TlSbTe2 in R-3m by DFT (r2SCAN) → mean atomic volume 34.2 Å³ per atom; vs measured: volume 32.93 Å³/atom (diffraction)
Nb8Co7ZnSr16O48 in Fm-3m by r2SCAN+U → mean atomic volume 11.9 Å³ per atom
Pd3AuBi8 in R-3 by DFT (r2SCAN) → mean atomic volume 26.5 Å³ per atom
NaGe26Te27 in Fm-3m by HSEsol → mean atomic volume 25.8 Å³ per atom